Computed values

NiSi in Pmmn, +1.5% biaxial strain in the (001) plane; PBE (remark: without LO-TO splitting); highest optical phonon frequency at Γ: 404 cm-1 [measured: NiSi (Pnma): highest zone-centre phonon = 398 cm⁻¹ (film, Raman scattering at room temperature)]
rock-salt YSb in Fm-3m; optB86b-vdW; bulk modulus: 64 GPa [measured: bulk modulus = 58 GPa (synchrotron powder X-ray diffraction under pressure)]
ordered Cd$_{0.8}$Hg$_{0.2}$Te in Imm2; PET-OMat-S (machine-learned potential) (remark: without LO-TO splitting); highest optical phonon frequency at Γ: 143 cm-1
PtNiGe$_{2}$ in Pmc2$_{1}$, uniaxial [010] strain of +2.4%; PBE+SOC; DOS within ~0.2 eV of E$_{F}$: 0.302 states/eV per atom
CoCu$_{2}$ in P-3m1; PBE+D2; DOS within ~0.2 eV of E$_{F}$: 0.765 states/eV per atom; Fermi velocity averaged over the Fermi surface: 3.976 10⁵ m/s; spin polarization near the Fermi level: -57.51 %; largest on-site spin moment: 1.611 μB
B2 FeCo; PBEsol (remark: doubtful); Fermi velocity averaged over the Fermi surface: 3.416 10⁵ m/s
HfTi$_{3}$AlN$_{3}$ in P-6m2, uniaxial [11-20] strain of +1%; PBEsol; a: 3.033 Å; unit-cell edge length c: 23.48 Å; volumetric mass density: 6.905 g/cm³; mean NN distance: 2.194 Å; shortest bond length from Hf to its first coordination sphere: 2.188 Å; longest Hf bond length in the first coordination shell: 2.217 Å
MoCoSi in F-43m, (001) biaxial strain, ε = -3%; PET-OMat-S (machine-learned potential); elastic strain energy: 22.94 meV per atom; mean in-plane stress (negative in compression): -8.759 GPa
zinc-blende GaN in F-43m; HSE06@PBE; theoretical bandgap energy: 3.03 eV [measured: band gap = 3.3 eV (cubic)]
ordered LiTa$_{0.5}$Nb$_{0.5}$O$_{3}$ in R-3, uniaxial [0001] strain of -2.4%; PBEsol (remark: without LO-TO splitting); highest optical phonon frequency at Γ: 901 cm-1
NbSbI in P-6m2; rev-vdW-DF2; enthalpy of formation: -0.20 eV/atom
ordered Sn$_{0.5}$Si$_{0.5}$O$_{2}$ in P2, (100) biaxial strain, ε = +2.4%; rigid-ion Morse (force field); atomic volume: 15.2 Å³ per atom
ordered ZnS$_{0.5}$Se$_{0.5}$ in Cm; r²SCAN; atomic volume: 21.1 Å³ per atom
ordered Mg$_{0.6}$Zn$_{0.4}$O in Immm; MACE-MPA-0 (machine-learned potential); atomic volume: 9.9 Å³ per atom
Cs2NaAlCl6 in Fm-3m, -2% biaxial strain in the (001) plane; PBE+D3(BJ); effective mass of electrons: 0.44 mₑ
rock-salt ScAs in Fm-3m, +1% biaxial strain in the (001) plane; PET-OMat-S (machine-learned potential); elastic strain energy: 2.575 meV per atom; mean in-plane stress (negative in compression): 1.954 GPa